[PBE+D3(BJ)] Sr₂NBr in R3̄m, on the lattice of Sr2NCl: calculated Eg^dir = 1.740 eV
[DFT (r2SCAN)] InAgS₂ in I4/mcm: calculated Eg^dir = 0.868 eV; vs lab value: InAgS2 (chalcopyrite, I-42d): band gap = 1.9 eV (direct, at unspecified low temperature, electroreflectance)
[HSE06@PBE] h-BN, -1.5% uniaxial strain along [0001]: calculated Eg^dir = 4.735 eV; vs lab value: BN (hexagonal (layered), P63/mmc): smallest direct gap = 6.42 eV (film, 300 K, photocurrent excitation spectroscopy)
[hybrid DFT (HSE06)] Ga₃CdZn₂Sc₃O₁₂ in Cm, -1% uniaxial strain along [010]: calculated Eg^dir = 3.919 eV
[DFT-LDA] spinel CdY₂S₄, at 1.5 GPa: calculated Eg^dir = 0.886 eV
[HSE06@PBE] InSe, two-dimensional crystal, -1.5% biaxial strain in its plane: calculated Eg^dir = 2.363 eV
[r2SCAN+D3(BJ)] orthorhombic BaCl2 in Pnma: calculated Eg^dir = 5.519 eV
[PBE0] HfSi₃O₈ in C2/m: calculated Eg^dir = 5.991 eV
[revPBE] CdMgSSe in Pmm2: calculated Eg^dir = 1.661 eV
[HSE06@PBE] SnK₂F₆ in P3̄m1: calculated Eg^dir = 7.417 eV
[optB88-vdW] MoW₃Se₇Te in Cm: calculated Eg^dir = 1.169 eV
[HSE06@PBE] TaLiO₃ in R3̄c, +1% uniaxial strain along [0001] (remark: doubtful: the step to a band edge, which was taken from another method's bands, may not hold here): calculated Eg^dir = 5.229 eV; vs lab value: unstrained TaLiO3 (R3c): smallest direct gap = 4.9 eV (298 K)
[DFT (PBEsol)] TiLi₈O₆ in P6₃cm: calculated Eg^dir = 4.186 eV
[GW (G0W0 from PBE)] GaBNP in P3m1: calculated Eg^dir = 1.413 eV
[HSE06@PBE] Al₂GaBN₄ in P3m1: calculated Eg^dir = 4.838 eV
[DFT (PBE)] TiZrHf₂O₈ in P4̄2m, -4.5% biaxial strain in the (001) plane: calculated Eg^dir = 3.442 eV
[HSE06@PBE] ZnCd₂Se₃ in P3m1, +0.75% biaxial strain in the (11-20) plane: calculated Eg^dir = 1.443 eV; vs lab value: unstrained ZnCd2Se3 (alloy, P63mc): band gap = 1.99 eV (295 K, photoluminescence)
[DFT (PBEsol)] In2GaAlO6 in P-6m2, +2% biaxial strain in the (0001) plane: calculated Eg^dir = 1.796 eV
[DFT (PBE)] Sr2MgB2O6 in C2/m, +1.5% biaxial strain in the (010) plane, other dimensions held: calculated Eg^dir = 4.404 eV; vs lab value: unstrained Sr2MgB2O6 (C2/m): optical gap = 7.21 eV (single crystal, UV cut-off edge in transmission)
[HSE06@PBE] InBiSb₄Te₉, two-dimensional crystal, -0.8% biaxial strain in its plane: calculated Eg^dir = 1.090 eV
[PBE0@PBE] Sn₄MgS₃Se₂ in Cm: calculated Eg^dir = 1.312 eV
[PBE+D3(BJ)] 2H-WSe2 in P63/mmc, -1% uniaxial strain along [1-100]: calculated Eg^dir = 1.613 eV; vs lab value: unstrained WSe2 (P63/mmc): smallest direct gap = 1.62 eV (300 K, piezoreflectance)
[DFT (r2SCAN)] SnSi3S8 in C2, +3.6% shear strain between [010] and [001]: calculated Eg^dir = 2.646 eV
[DFT (PBEsol)] Y₂GeMoS₈ in I4̄m2, -2% biaxial strain in the (001) plane: calculated Eg^dir = 0.798 eV